DFT results

DFT (r2SCAN) gives the rubidium potassium magnesium hydride RbKMgH₄ (I4mm, #107) (at 10 GPa) a calculated smallest direct gap of 4.332 eV.

revM11 predicts that the silver cadmium gallium selenide AgCd₂GaSe₄ (I4̄2m, #121) has a calculated smallest direct gap of 5.621 eV. When AgCd2GaSe4 (Pmn21) is measured, the band gap is 1.7 eV (293 K, optical absorption edge).

hybrid DFT (HSE06) gives Nb2RuNiSn2 (I-42d) a calculated smallest direct gap of 0.894 eV.

hybrid DFT (HSE06) predicts that Li2BaS2 (I4/mmm) has a calculated smallest direct gap of 2.956 eV.

hybrid DFT (HSE06) gives Ba2CaRuSe6 (I4/m) (remark: doubtful) a calculated smallest direct gap of 1.159 eV.

MS1 gives InGaN2 (Pmc21) a calculated smallest direct gap of 0.622 eV. When In0.5Ga0.5N (alloy, wurtzite, P63mc) is measured, the band gap is 1.75 eV (film, 295 K, optical absorption).

HISS predicts that LaH₂I (R3̄m, #166) has a calculated smallest direct gap of 3.840 eV.

hybrid DFT (HSE06) predicts that potassium tellurate (I4/mmm, #139) (remark: doubtful: two programs disagree under PBEsol) has a calculated smallest direct gap of 3.846 eV.

hybrid DFT (HSE06) predicts that calcium squarate (I4₁/amd, #141) has a calculated smallest direct gap of 5.512 eV.

DFT-PBEsol gives rock-salt BaO (Fm-3m) (+1.6% uniaxial strain along [001]) a calculated smallest direct gap of 1.806 eV. When unstrained BaO (NaCl type, Fm-3m) is measured, the smallest direct gap is 3.98 eV (single crystal, 2 K, direct gap at X point).

evGW0@r2SCAN predicts that Au3PSe4 (Pmn21) has a calculated smallest direct gap of 1.131 eV.

hybrid DFT (HSE06) predicts that wurtzite ZnTe (P63mc) (+3.6% shear strain between [11-20] and [0001]) has a calculated smallest direct gap of 2.217 eV. When ZnTe (P63mc) is measured, the band gap is 2.3 eV (nanostructure, micro-photoluminescence of single nanowires at room temperature).

hybrid DFT (HSE06) gives the cesium palladium hydride Cs₂PdH₆ (Fm3̄m, #225) (at 3 GPa) a calculated smallest direct gap of 4.184 eV.

rVV10 predicts that γ-indium monoselenide (R3m, #160) (-3% uniaxial strain along [1-100], other dimensions held) (remark: doubtful: the gap is so narrow that the bands may be crossed or inverted) has a calculated smallest direct gap of 0.122 eV. In the lab, unstrained InSe (rhombohedral, R3m) shows a smallest direct gap of 1.35 eV.

evGW0@r2SCAN gives MgGeAs2 (I-42d) (at 2 GPa) a calculated smallest direct gap of 1.788 eV.

DFT-PBEsol gives Ga2Al2BAs5 (R3m) (+1.5% biaxial strain in the (10-10) plane, other dimensions held) (remark: doubtful: the gap is so narrow that the bands may be crossed or inverted) a calculated smallest direct gap of 0.080 eV.

HSE06+D3(BJ) predicts that the titanium tin sulfide TiSnS₄ (P3m1, #156) (-1% biaxial strain in the (0001) plane) has a calculated smallest direct gap of 1.364 eV.

hybrid DFT (HSE06) gives BaMgAu2V2O8 (P-3) a calculated smallest direct gap of 3.705 eV.

AM05 gives lutetium phosphate (P4/nbm, #125) a calculated smallest direct gap of 4.728 eV. When LuPO4 (I41/amd) is measured, the band gap is 8.3 eV.

evGW0@r2SCAN predicts that Y2In2GaN5 (R-3m) (-2.25% biaxial strain in the (10-10) plane) has a calculated smallest direct gap of 2.289 eV.

hybrid DFT (HSE06) gives Sc3GaN4 (I4/mmm) (at 10 GPa) a calculated smallest direct gap of 1.564 eV.

Hartree-Fock gives cassiterite (tin dioxide) (+3.6% biaxial strain in the (110) plane) a calculated smallest direct gap of 11.15 eV. When unstrained SnO2 (tetragonal, P42/mnm) is measured, the band gap is 3.6 eV.

WC gives sodium disulfide (Immm, #71) a calculated smallest direct gap of 1.448 eV.

hybrid DFT (HSE06) predicts that HgBiOSe (C2, #5) has a calculated smallest direct gap of 2.156 eV.

hybrid DFT (HSE06) predicts that the magnesium zinc oxide Mg₃ZnO₄ (Imm2, #44) has a calculated smallest direct gap of 4.535 eV.

hybrid DFT (HSE06) predicts that the magnesium mercury zinc telluride MgHg₂Zn₂Te₅ (R3m, #160) has a calculated smallest direct gap of 1.049 eV.

hybrid DFT (HSE06) predicts that Sr2HfSnO6 (C2/m) has a calculated smallest direct gap of 5.968 eV.

HISS predicts that Ga₂B₂P₃Sb (R3m, #160) (on the lattice of Al2B2P3Sb) has a calculated smallest direct gap of 1.645 eV.

r2SCAN+rVV10 predicts that the gallium aluminum nitride GaAlN₂ (R3m, #160) (+2% biaxial strain in the (10-10) plane) has a calculated smallest direct gap of 2.680 eV.

PBE0 predicts that the lanthanum gold sulfide La₃AuS₆ (P1̄, #2) (-3.6% biaxial strain in the (001) plane) has a calculated smallest direct gap of 2.529 eV, an energy relative to the unstrained cell of 23.30 meV/atom and a mean in-plane stress, positive in tension of -4.088 GPa.

HSEsol gives MgCdHg4Te6 (P3m1) a calculated smallest direct gap of 0.315 eV.

hybrid DFT (HSE06) gives the zinc mercury selenide ZnHg₄Se₅ (I4̄, #82) a calculated smallest direct gap of 0.243 eV.